Calculated properties

We ran DFT-LDA on Co1 Ge1 Ir1 Mn1 (space group F-43m) and found that its bulk modulus B is 254 GPa. When Al1 Cu2 S4 Tl1 (space group I-42m) is calculated with HSE, the calculated energy band gap is 0.96 eV. We ran optB86b-vdW on hexagonal GeSb<sub>4</sub>Te<sub>7</sub> (space group P-3m1) and found that its calculated lowest direct band-gap energy E<sub>dir</sub> is 0.264 eV. We ran GGA-PBEsol on monoclinic CaGe<sub>2</sub>O<sub>5</sub> (-2% biaxial strain in the (001) plane) and found that its atomic volume is 11.1 Å^3/atom. Experimentally, unstrained CaGe2O5 (P1) has a volume of 11.28 Å³/atom (diffraction). We ran BEEF-vdW on Al1 Ga1 K2 Te4 (space group I-42m) and found that its min. optical phonon freq. at Γ (imag. as negative) is 57.21 1/cm. We ran r²SCAN on C2 F4 Ga1 Lu3 (space group Cm) and found that its min. optical phonon freq. at Γ (imag. as negative) is -61.96 1/cm, its orientationally averaged electronic relative permittivity ε<sub>r</sub>,∞ is 5.063 and its orientationally averaged refractive index in the long-wavelength limit is 2.250. When Ge3 Si1 Ti2 (space group C2) is calculated with WC (remark: doubtful: it includes the strain energy of another functional's geometry), the heat of formation is -0.51 eV atom⁻¹. We ran HSE on HfV2B6 (space group P6/mmm) and found that its electronic DOS in a window of about ±0.2 eV centered on the Fermi energy is 0.267 states/eV per atom, its Hill-averaged shear modulus G<sub>H</sub> is 247.9 GPa, its E<sub>Hill</sub> is 577.3 GPa, its single-crystal elastic constant C11 is 682.9 GPa, its single-crystal elastic constant C12 is 96.91 GPa and its single-crystal elastic constant C13 is 140.1 GPa. When Ag2 Cd1 S4 Zr1 (space group I-42m) is calculated with HSE, the heat of formation is -0.82 eV atom⁻¹. We ran HSE on RaCd2Sb2 (space group P-3m1) (at 4 GPa) and found that its calculated energy band gap is 0.68 eV. When Mg1 N1 Sc1 Y2 (space group P4/mmm) is calculated with SevenNet-0 (machine-learned potential), the Hill-averaged shear modulus G<sub>H</sub> is 31.61 GPa, the E<sub>Hill</sub> is 85.45 GPa, the single-crystal elastic constant C11 is 143.8 GPa, the single-crystal elastic constant C12 is 53.75 GPa, the single-crystal elastic constant C13 is 72.57 GPa and the single-crystal elastic constant C33 is 194.6 GPa. We ran WC on Mg1 Mn1 P1 (space group P4/nmm) and found that its net spin moment is 0.70 Bohr magnetons per atom. We ran DFT-LDA on Al2 Mo1 Ru3 (space group P4/mmm) and found that its heat of formation is -0.46 eV atom⁻¹. We ran HSE on Cd1 O6 Sn2 Sr1 (space group R3) and found that its calculated energy band gap is 3.27 eV. We ran AM05 on Al4 As4 S1 Zn1 (space group R3m) (+2.4% biaxial strain in the (0001) plane) and found that its calculated lowest direct band-gap energy E<sub>dir</sub> is 1.322 eV. When Ga1 Nb1 O4 (space group I-4) is calculated with MACE-MPA-0+D3(BJ) (machine-learned potential) (remark: without LO-TO splitting), the highest Γ-point phonon frequency is 866 1/cm. When Al2 Br6 Ra1 (space group R3) is calculated with rVV10, the electron band mass is 1.37 m_0. We ran r2SCAN+SOC on Cr3 Mo1 Nb2 (space group R-3m) (+0.5% biaxial strain in the (0001) plane) and found that its atomic volume is 14.7 Å^3/atom. When W3MoN4 (space group P3m1) is calculated with PBEsol+DMFT, the largest paramagnetic-state d-shell local moment at long times is 0.117 μB, the max. d-shell μ<sub>inst</sub> is 1.749 μB and the mass enhancement m*/m is 1.030. When Ag1 Au1 Cl6 (space group R-3) is calculated with CHGNet 0.3.0 (machine-learned potential) (remark: without LO-TO splitting), the highest Γ-point phonon frequency is 239 1/cm. We ran HSE on SrSF (space group C2/m) and found that its mean distance between the strontium site and the 4 closest atoms is 2.497 Å. We ran PBEsol+U on Cs1 Li1 Mn1 Te2 (space group I-4m2) (+1.6% biaxial strain in the (001) plane, other dimensions held) (remark: not the ground state) and found that its maximum atom-resolved spin moment is 4.542 μB. When Ga1 In1 Te1 (space group P3m1) (-1% uniaxial strain along [0001]) is calculated with r²SCAN, the atomic volume is 27.5 Å^3/atom. When WSi2C3 (space group Imm2) (-0.75% uniaxial strain along [001]) is calculated with rSCAN, the electronic DOS in a window of about ±0.2 eV centered on the Fermi energy is 0.382 states/eV per atom. We ran DD-PBE0 on K2NiF4-type Rb<sub>2</sub>MgF<sub>4</sub> (+3% uniaxial strain along [100]) (remark: doubtful: the differences between the cells may be largely numerical noise or rounding) and found that its calculated energy band gap is 11.91 eV. When K1 Li2 Sb1 (space group R3m) is calculated with r²SCAN, the electron band mass is 0.24 m_0. We ran GGA-PBEsol on Cd1 Pb3 Se4 (space group C2/m) and found that its heat of formation is -0.51 eV atom⁻¹. We ran GFN1-xTB (tight binding) on SnGeSi4 (space group P3m1) and found that its bulk modulus B is 74 GPa. When C4 Mo1 Si2 W1 (space group P3m1) is calculated with SevenNet-0 (machine-learned potential), the min. optical phonon freq. at Γ (imag. as negative) is 37.11 1/cm. When Al2 Cu1 Ti1 (space group I-4m2) is calculated with GAM, the min. optical phonon freq. at Γ (imag. as negative) is 198.9 1/cm. When WMoSiGe3 (space group Cm) is calculated with HSE, the calculated energy band gap is 0.00 eV. We ran r²SCAN on Bi2 Ga3 In2 P3 (space group R3m) (on the lattice of In2Ga3As3Bi2) and found that its min. optical phonon freq. at Γ (imag. as negative) is 24.86 1/cm.